Calculated properties

[r2SCAN0] gamma′-Fe4N (Pm-3m): spin moment at the Fe site = 3.24 μ_B [observed: ordered moment 3 μB (for Fe, corner site, approximate)]
[RPBE] CuAl2-type Fe2B: spin moment at the Fe site = 2.02 μ_B [observed: ordered moment 1.9 μB (tetragonal CuAl2-type, for Fe)]
[LAK] Fe7C3 (Pnma): spin moment at the Fe site = 2.70 μ_B
[revPBE+D3] Fe1 La4 S10 Sb2 (Pbcm): spin moment at the Fe site = 2.92 μ_B
[AM05] Fe3P (I-4): spin moment at the Fe site = 2.04 μ_B [observed: ordered moment 1.83 μB (for Fe, neutron diffraction)]
[r2SCAN+rVV10] orthorhombic perovskite TbFeO3 (remark: 4f moments left out): spin moment at the Fe site = 3.79 μ_B [observed: ordered moment 4.8 μB (orthorhombic perovskite, for Fe, neutron diffraction)]
[rVV10] Pb4FeSb6S14 (P21/c): spin moment at the Fe site = 0.00 μ_B
[RPBE] lawrencite (FeCl2): spin moment at the Fe site = 3.53 μ_B [observed: ordered moment 4.4 μB (hexagonal, for Fe, neutron diffraction)]
[revPBE+D3] double perovskite Cs2NaFeCl6 (Fm-3m): spin moment at the Fe site = 3.88 μ_B [observed: ordered moment 3.4 μB (for Fe, 1.5 K, neutron powder diffraction)]
[HSEsol] inverse Heusler Fe2CoGa: spin moment at the Fe site = 3.02 μ_B, spin moment at the Co site = 1.78 μ_B
[DFT (PBEsol)] ferrosilite (FeSiO3) (Pbca) (remark: it relaxed far from the starting structure): spin moment at the Fe site = 3.35 μ_B
[RPBE] Fe2 Ge3 (P-4c2): spin moment at the Fe site = 0.83 μ_B